InSc$_{2}$N$_{3}$ in P-3m1 | GW (G0W0 from PBE) | theoretical direct band gap 3.113 eV
Al$_{2}$GaAsP$_{2}$ in P3m1 | r²SCAN+rVV10 | volume per atom 21.1 Å^3/atom
ordered Ge$_{0.5}$Si$_{0.5}$C in P-4m2, +2% (100) biaxial strain | DFT-PBEsol | volume per atom 11.5 Å^3/atom
rock-salt SrTe in Fm-3m, +1.2% biaxial strain in the (111) plane | PBEsol on HSE06 bands+SOC | electron mobility averaged over all directions at room temperature 67.10 cm² V⁻¹ s⁻¹ | average electron mobility μ$_{e}$ parallel to the strain plane at room temperature 66.97 cm² V⁻¹ s⁻¹ | electron mobility μ$_{⊥}$ (perpendicular to the strained plane, T = 300 K) 67.35 cm² V⁻¹ s⁻¹ | μ$_{p}$ at room temperature (isotropic average) 56.55 cm² V⁻¹ s⁻¹ | average hole mobility in the strained plane at room temperature 49.49 cm² V⁻¹ s⁻¹ | hole mobility perpendicular to the strained plane at room temperature 70.66 cm² V⁻¹ s⁻¹
WMgBa$_{2}$Se$_{6}$ in Fm-3m | DFT-r2SCAN | volume per atom 26.7 Å^3/atom
CdI2-type ZnH$_{2}$O$_{2}$ | PBEsol+D3(BJ) (remark: doubtful) | directional harmonic mean hole mass ⟨1/m$_{h}$*⟩⁻¹ 1.208 m_e
SrPbSe2 in P4/mmm | PET-OMAD-S (machine-learned potential) | excess enthalpy over a mechanical mixture of Fm-3m SrSe and Fm-3m PbSe -9.184 meV per atom
In2S3 in Cc | HSE06@PBE | theoretical direct band gap 2.520 eV; vs expt.: In2S3 (β, I41/amd): smallest direct gap = 2.03 eV (300 K, optical)
rhombohedral tetraaluminium tricarbide, P = 8 GPa | DFT-PBEsol | Hill-averaged shear modulus G$_{H}$ 121.6 GPa | Young's modulus E in the Hill approximation 302.2 GPa | elastic constant C$_{11}$ 373.8 GPa | elastic constant C$_{12}$ 151.3 GPa | elastic constant C$_{13}$ 72.52 GPa
ScLuP$_{2}$O$_{8}$ in I-4m2 | DFT-PBE | m$_{e}$* 3.28 m_e
Cu$_{2}$TaHf in P-6m2 | PET-OMAD-S (machine-learned potential) | bulk modulus 137 GPa
BeK$_{4}$P$_{2}$ in R-3m | PET-OMat-S (machine-learned potential) | ΔE$_{f}$ -0.39 eV per atom
CsCl-type CuY | DFT-r2SCAN | bulk modulus 75 GPa; vs expt.: bulk modulus = 70.1 GPa (single crystal, from measured single-crystal elastic constants)
ordered Sc$_{0.5}$Ga$_{0.5}$N in R-3m, -1% (0001) biaxial strain | DFT-PBEsol | Hill-averaged shear modulus G$_{H}$ 114.9 GPa | Young's modulus E in the Hill approximation 296.5 GPa | elastic constant C$_{11}$ 457.5 GPa | elastic constant C$_{12}$ 151.7 GPa | elastic constant C$_{13}$ 111.2 GPa
hafnium(II) bromide in Fm-3m | AM05 (remark: doubtful) | average band velocity magnitude at E$_{F}$ 2.117 10⁵ m/s
Si2P2O in Cmc21 | PET-MAD-S 1.6 (machine-learned potential) | volume per atom 18.6 Å^3/atom
rock-salt barium monoselenide in Fm-3m | DFT-PBEsol (remark: without LO-TO splitting) | maximum zone-center phonon frequency (no LO-TO splitting) 108 1/cm; vs expt.: highest zone-centre phonon = 100 cm⁻¹ (infrared reflection TO mode)
ZnPb$_{2}$STe$_{2}$ in P-3m1 | DFT-PBEsol (remark: without LO-TO splitting) | maximum zone-center phonon frequency (no LO-TO splitting) 193 1/cm
Mg2Si in Fm-3m, +1.5% uniaxial strain along [001] | r²SCAN+rVV10 | strain energy 1.765 meV per atom | uniaxial stress (tension positive) 1.796 GPa
beta-brass (ZnCu) in Pm-3m | DFT-PBEsol | bulk modulus 137 GPa; vs expt.: bulk modulus = 116.2 GPa (from measured elastic constants)
ordered Ge$_{0.25}$Si$_{0.75}$ in P3m1, ε = -1.5% along [0001], all other strain components zero | HSE06@PBE | theoretical VBM–CBM gap 0.85 eV
ZnTe in F-43m, +3% uniaxial strain along [111] | GW (G0W0 from PBE) | theoretical direct band gap 2.060 eV; vs expt.: unstrained ZnTe (F-43m): band gap = 2.26 eV (bulk)
gray antimony (Sb), P = 0.5 GPa | DFT-PBEsol | theoretical VBM–CBM gap 0.00 eV; vs expt.: Sb (amorphous) at ambient pressure: band gap = 0.1 eV
rock-salt NbC in Fm-3m, at 6 GPa | DFT-PBEsol | elastic constant C$_{44}$ 186.3 GPa | Voigt-Reuss-Hill Poisson ratio ν$_{VRH}$ 0.226 | aggregate compressional wave velocity V$_{P}$ 9.031 km s⁻¹ | aggregate shear-wave velocity V$_{S}$ 5.376 km s⁻¹ | elastic-constant Debye temperature T$_{D}$ 801.5 K; vs expt.: NbC (Fm-3m) at ambient pressure: Poisson's ratio = 0.229; NbC (NaCl type, Fm-3m) at ambient pressure: Debye temperature = 740 K (from elastic constants); NbC (rock salt, Fm-3m) at ambient pressure: C44 = 150 GPa (single crystal)
HfZr$_{2}$N$_{3}$ in P-3m1 | DFT-r2SCAN | basal-plane ρλ 7.079 10⁻¹⁶ Ω m² | c-axis resistivity–mean free path product 8.092 10⁻¹⁶ Ω m² | Voigt-Reuss-Hill Poisson ratio ν$_{VRH}$ 0.248 | aggregate compressional wave velocity V$_{P}$ 7.187 km s⁻¹ | aggregate shear-wave velocity V$_{S}$ 4.162 km s⁻¹ | elastic-constant Debye temperature T$_{D}$ 602.3 K
ordered Sc$_{0.5}$In$_{0.5}$N in P3m1 | PET-OMat-S (machine-learned potential) (remark: without LO-TO splitting) | maximum zone-center phonon frequency (no LO-TO splitting) 557 1/cm
hexagonal nickel monoantimonide | PET-OMAD-S (machine-learned potential) (remark: without LO-TO splitting) | maximum zone-center phonon frequency (no LO-TO splitting) 257 1/cm
KYS2 in R-3m, at 6 GPa | HSE06@PBE | theoretical VBM–CBM gap 3.07 eV; vs expt.: KYS2 (R-3m): band gap = 4.01 eV (doped, band edge in photoluminescence excitation)
NiAs-type scandium monotelluride in P6$_{3}$/mmc, +1.2% [0001] uniaxial strain | MACE-MPA-0 (machine-learned potential) | lowest optical phonon frequency at Γ (imaginary shown as negative) 108.8 1/cm
perovskite KZnF3 in Pm-3m | DFT-PBE (remark: doubtful) | directional harmonic mean hole mass ⟨1/m$_{h}$*⟩⁻¹ 1.154 m_e
TiSiC$_{2}$ in R3m, +1% (0001) biaxial strain | WC | volume per atom 11.8 Å^3/atom
BeTe in F-43m, -0.8% biaxial strain in the (001) plane | GW (G0W0 from PBE) | theoretical direct band gap 4.601 eV; vs expt.: unstrained BeTe (F-43m): smallest direct gap = 4.1 eV (298 K)